Computed values

BEEF-vdW run on CdGa4P4S [R3m] (remark: doubtful: it includes the strain energy of another functional's geometry) finished: E_form = -0.46 eV per atom
r²SCAN+D3(BJ) run on WSe2 [P-6m2], at 2 GPa finished: cell volume per atom = 21.4 Å3/atom [experiment: WSe2 (P63/mmc) at ambient pressure: volume = 20.26 Å³/atom (diffraction)]
r2SCAN run on monoclinic MnIrZn4 [C2/m], uniaxially strained by +0.5% along [100] finished: cell volume per atom = 13.7 Å3/atom
PBEsol run on Sr2Sc2O5 [P4/mmm], -0.75% biaxial strain in the (100) plane finished: E(ε) − E(0) = 0.499 meV atom⁻¹, ⟨σ_∥⟩ (tension positive) = -0.731 GPa
MACE-MPA-0 (machine-learned potential) run on Mn13CoIr2 [P4/mmm] (remark: without LO-TO splitting) finished: highest phonon wavenumber at q = 0 (without LO–TO splitting) = 196 cm-1
r²SCAN+rVV10 run on Hf3Mn3Ru4Ir2 [P4/mmm] finished: density of states N(E) averaged over approximately E_F ± 0.4 eV = 0.510 states/eV per atom, spin polarisation of the electronic states near the Fermi level = 64.68 %, maximum spin magnetic moment on a single atom = 3.889 μ_B
AM05 run on trigonal Si3GeSn2 [P3m1], biaxial ε_∥ = -1%, (0001) plane finished: density of states N(E) averaged over approximately E_F ± 0.4 eV = 0.181 states/eV per atom
optPBE-vdW run on V5Se2 [I4/mmm] finished: density of states N(E) averaged over approximately E_F ± 0.2 eV = 1.007 states/eV per atom
r²SCAN+D3(BJ) run on As4S3 [R-3m] finished: cell volume per atom = 21.0 Å3/atom [experiment: As4S3 (Pnma): volume = 26.28 Å³/atom (diffraction)]
PET-OMAD-S (machine-learned potential) run on BAlPSb [P-4m2] (remark: without LO-TO splitting) finished: highest phonon wavenumber at q = 0 (without LO–TO splitting) = 613 cm-1
HSE06 run on rhombohedral Ba3W2O9 [R-3m], pressurized to 6 GPa finished: lattice constant a = 5.654 Å, unit-cell edge length c = 20.48 Å, ρ = 8.116 g/cm³, average nearest-neighbor distance = 2.066 Å, largest Ba–ligand distance in the first coordination shell = 2.978 Å, relative change in volume ΔV/V_0 = -4.890 %
RPA@r²SCAN run on trigonal Pd3In2 [P-3m1] (remark: doubtful: it includes the strain energy of another functional's geometry) finished: E_form = -0.44 eV per atom
LDA+U run on Cs2RbCrF6 [Fm-3m] finished: cell volume per atom = 17.8 Å3/atom
TPSS run on orthorhombic BiAsTe [Pnma] (remark: doubtful: it includes the strain energy of another functional's geometry) finished: E_form = -0.06 eV per atom
r2SCAN run on Sc4AgNi2Zn [R-3m] finished: elastic constant C33 = 148.4 GPa, elastic constant C44 = 35.53 GPa, ν_H = 0.334, isotropic aggregate V_P = 5.150 km s⁻¹, S-wave velocity of the polycrystalline material = 2.571 km s⁻¹, Debye temperature from elastic wave velocities = 331.5 K
LDA run on tetragonal LiTiZr2O6 [I4/m], constrained to the LiTiPb2O6 lattice finished: net spin moment = 0.00 Bohr magnetons per atom
r²SCAN+SOC run on cubic Nb3W5 [Im-3m] finished: density of states N(E) averaged over approximately E_F ± 0.2 eV = 0.451 states/eV per atom
mTASK run on tetragonal ordered PbMgS0.5Se1.5 [P4mm], pressurized to 4.5 GPa finished: calculated energy band gap = 1.95 eV
PBEsol run on rhombohedral Mg3CrO6 [R3] finished: bulk modulus K = 126 GPa
LDA run on rhombohedral B2AsN [R3m] finished: cell volume per atom = 9.4 Å3/atom
r2SCAN run on tetragonal BaSrZrS4 [I4mm] (remark: doubtful) finished: conduction-band effective mass = 0.28 m0
HSE12 run on Nb4WCr3N4 [Amm2], +0.5% uniaxial strain along [100] finished: calculated energy band gap = 0.00 eV
r2SCAN run on kyanite (Al2SiO5) [P-1], +3% uniaxial strain along [010] finished: conduction-band effective mass = 0.41 m0
r2SCAN run on rhombohedral Nb2ZnAl3 [R-3m] finished: E_form = -0.41 eV per atom